RhRu2 (space group P-3m1)
functional: PET-MAD-S 1.6 (machine-learned potential)
V/N: 13.6 Å³ per atom

LaAl2Pb2 (space group P-3m1)
functional: LDA
V/N: 26.7 Å³ per atom

Cs2MnH6 (space group Fm-3m)
functional: GGA-PBE
V/N: 21.2 Å³ per atom

Si2CGe (space group Pmn21)
functional: GGA-PBE
V/N: 15.8 Å³ per atom

wurtzite mercury selenide (space group P63mc)
functional: GGA-PBEsol
V/N: 29.1 Å³ per atom
lab value: HgSe (F-43m): volume 27.98 Å³/atom (diffraction)

InAuNiSn (space group P3m1)
functional: PET-OMat-S (machine-learned potential)
V/N: 20.2 Å³ per atom

H5AsP2O10 (space group P-1)
functional: MACE-MPA-0+D3(BJ) (machine-learned potential)
V/N: 9.9 Å³ per atom

Cd2ZnSSe2 (space group I-4m2)
functional: MACE-MPA-0 (machine-learned potential)
V/N: 26.7 Å³ per atom

Fe2MoNi2 (space group C2/m)
functional: PET-OMat-S (machine-learned potential)
V/N: 12.0 Å³ per atom

CaAgCoAs2 (space group I-4m2)
functional: GGA-PBEsol
remark: not the ground state
V/N: 18.2 Å³ per atom

PtNiAl2 (space group P21)
functional: GGA-PBEsol
V/N: 13.3 Å³ per atom

Sc2AlInO6 (space group R3)
functional: GGA-PBEsol
V/N: 11.1 Å³ per atom